According to GW (G₀W₀@r2SCAN), monoclinic Cd2ZnMgTe4 (Cm, no. 8) has a calculated minimum vertical band gap of 2.242 eV. At the PBEsol level, tetragonal AlGaIn2Sb4 (I-4, no. 82) (remark: without LO-TO splitting) shows a top zone-centre optical mode of 306 cm^-1. At the r2SCAN level, cubic Lu3MgN (Pm-3m, no. 221) (remark: doubtful: the average over energy may be far from the value at the Fermi level itself, and can even change the other way) shows an electronic density of states near the Fermi level (within about 0.2 eV) of 0.908 states/eV per atom. According to r2SCAN, Mg2Si2Bi3Sb (C2) has a lowest ω_opt(Γ) (< 0 if imaginary) of 36.07 cm^-1. According to DD-r2SCANH, tetragonal AgLiB2Se4 (I-4, no. 82) (in the LiAgB2S4 lattice) has a calculated band gap of 2.61 eV. At the r2SCAN level, rhombohedral NbV4 (R-3m, no. 166) (under an applied pressure of 12 GPa) (remark: without LO-TO splitting) shows a top zone-centre optical mode of 257 cm^-1. According to HSE06, rhombohedral ZrLa2CaO6 (R3, no. 146) (in the SrLa2ZrO6 lattice) has a calculated minimum vertical band gap of 6.049 eV. At the r2SCAN level, tetragonal In4RbI5 (I4/m, no. 87) shows a ΔH_f of -0.86 eV atom⁻¹. According to r2SCAN, L12 CdPt3 (-0.8% equibiaxial strain in (001)) has a lowest ω_opt(Γ) (< 0 if imaginary) of 110.6 cm^-1. At the MACE-MPA-0 (machine-learned potential) level, rhombohedral ZnBeSeTe (R3m, no. 160) (+3% strain applied along the [1-100] axis) shows a strain energy of 5.712 meV per atom and a tension-positive uniaxial stress of 2.626 GPa. According to PET-OMat-S (machine-learned potential), orthorhombic SnWO4 (remark: without LO-TO splitting) has a top zone-centre optical mode of 901 cm^-1. In the lab, SnWO4 (Pnna) shows a highest zone-centre phonon of 778 cm⁻¹ (powder, micro-Raman spectroscopy). According to MACE-MPA-0+D3(BJ) (machine-learned potential), rhombohedral SnNa2GeBr6 (R3, no. 146) has a bulk modulus B of 24 GPa.